Computed values

GeSi3O8 [C2/m], +0.75% biaxial strain in the (100) plane by DFT (PBEsol) => volume per atom 8.3 Å³ per atom
SiGe [#8] by DFT (PBEsol) => orientationally averaged effective hole mass (harmonic average) 0.143 m_e
Ba₃Sn₂Te₇ [#139], at 2 gigapascals by revPBE+D3(BJ) (remark: doubtful) => electronic DOS in a window of about ±0.4 eV centered on the Fermi energy 0.315 states/eV per atom
ZrTi₃Re₈ [#156] by DFT (PBEsol) => electronic DOS in a window of about ±0.4 eV centered on the Fermi energy 1.062 states/eV per atom
Co₂Pt₅NiSi₈ [#8], +2% uniaxial deformation along [100], cell otherwise fixed by MACE-MPA-0 (machine-learned potential) => E_strain 4.566 meV/atom, applied uniaxial stress (σ > 0 for tension) 5.112 GPa
In₅Bi₃ [#140] by r2SCAN meta-GGA => electronic DOS in a window of about ±0.4 eV centered on the Fermi energy 0.473 states/eV per atom
tetragonal La₂CoO₄ [#139], (110) biaxial strain, ε = -1% by MACE-MPA-0 (machine-learned potential) => volume per atom 13.6 Å³ per atom [experiment: unstrained La2CoO4 (Cmce): volume 13.50 Å³/atom (diffraction)]
Sn₃SiO₈ [#156] by DFT (PBE) => a-axis lattice constant 5.990 Å, lattice parameter c 9.990 Å, D_calc 2.740 g/cm3, average nearest-neighbor distance 1.795 Å